First-principles data

## cinnabar mercury telluride, +1.5% biaxial strain in the (0001) plane
r²SCAN results
remark: without LO-TO splitting
highest-frequency Γ mode without LO–TO splitting: 179 cm-1
experiment: HgTe (zinc blende, F-43m): highest zone-centre phonon = 116 cm⁻¹ (film, 1.5 K, resonant Raman scattering)

## NaLiBi2O6 [R3]
MACE-MPA-0 (machine-learned potential) results
remark: without LO-TO splitting
highest-frequency Γ mode without LO–TO splitting: 635 cm-1

## C1b NiMnSb
r²SCAN results
remark: without LO-TO splitting
highest-frequency Γ mode without LO–TO splitting: 232 cm-1

## PdPt5GeSi5 [Pm]
MACE-MPA-0 (machine-learned potential) results
remark: without LO-TO splitting
highest-frequency Γ mode without LO–TO splitting: 362 cm-1